Calculated properties

PET-OMat-S (machine-learned potential) predicts that orthorhombic WTiO<sub>4</sub> (Cmmm, No. 65) (remark: doubtful: it relaxed to a cell whose proportions differ from the given one's by over 8%) has a volume of 11.5 Å³ per atom.
PBEsol gives BaSrIrO4 (I4mm) (+1.5% shear strain between [110] and [001]) a density of states within about 0.2 eV of the Fermi level of 0.533 states/eV per atom, an energy relative to the unstrained cell of 0.526 meV/atom and a shear stress of 0.785 GPa.
GFN1-xTB (tight binding) gives a sheet of PtSe2 (+2.4% uniaxial strain in its plane, at right angles to a shortest lattice vector, other dimensions held) (remark: doubtful) a mean electron effective mass of 0.46 electron masses.
PBEsol predicts that LaY3O6 (R3) (+2.4% biaxial strain in the (0001) plane) has a mean electron effective mass of 0.54 electron masses.
PET-MAD-S 1.6 (machine-learned potential) predicts that monoclinic GaAlSe<sub>3</sub> (C2/m, No. 12) (P = 1 GPa) has a volume of 22.1 Å³ per atom.
PBE gives Ta4C3 (R3m) a density of states within about 0.2 eV of the Fermi level of 0.246 states/eV per atom.
HSEsol predicts that trigonal ordered Ge<sub>0.125</sub>Si<sub>0.875</sub> (P3m1, No. 156) has a calculated smallest direct gap of 1.481 eV.
PBEsol gives fergusonite LuTaO<sub>4</sub> (C2/c, No. 15) (remark: without LO-TO splitting) a highest zone-center phonon frequency of 810 cm⁻¹.
r²SCAN gives FePtGe2 (P21) (+1.2% biaxial strain in the (001) plane) a net magnetic moment of 0.00 μB per atom.
PBEsol gives rhombohedral LaN<sub>3</sub>O<sub>6</sub> (R3m, No. 160) ((0001)-plane biaxial strain: -2.4%) a lattice constant a of 10.07 Å, a lattice constant c of 4.366 Å, a density of 3.599 g/cm³, a mean distance to the nearest neighbour of 1.379 Å, a shortest distance from O to its first shell of neighbours of 1.252 Å and a longest distance from O to its first shell of neighbours of 1.261 Å.
TPSS gives InGa3Al2As6 (P3m1) a volume of 24.2 Å³ per atom.
rev-vdW-DF2 predicts that orthorhombic AlPS<sub>4</sub> (I222, No. 23) ((001)-plane biaxial strain: +2.4%, cell clamped out of plane) (remark: without LO-TO splitting) has a highest zone-center phonon frequency of 552 cm⁻¹.
Experiment gives unstrained AlP (F-43m) a smallest direct gap of 3.62 eV (experimental value from Madelung's handbook). GW (G0W0 from PBE) gives cubic AlP ((001)-plane biaxial strain: -2%) a calculated smallest direct gap of 4.292 eV.
LDA predicts that Ta4MoC5 (R-3m) (remark: doubtful: it includes the strain energy of another functional's geometry) has a formation energy of -0.52 eV per atom.
HSEsol gives tetragonal NbN (I4<sub>1</sub>md, No. 109) a calculated smallest direct gap of 1.111 eV.
GFN1-xTB (tight binding) predicts that trigonal CSi<sub>2</sub> (P-3m1, No. 164) (remark: doubtful: it relaxed to a cell whose proportions differ from the given one's by over 8%) has a shear modulus (Hill average) of 69.38 GPa, a Young's modulus (Hill average) of 177.6 GPa, an elastic constant C11 of 217.8 GPa, an elastic constant C12 of 67.41 GPa, an elastic constant C13 of 89.32 GPa and an elastic constant C33 of 305.6 GPa.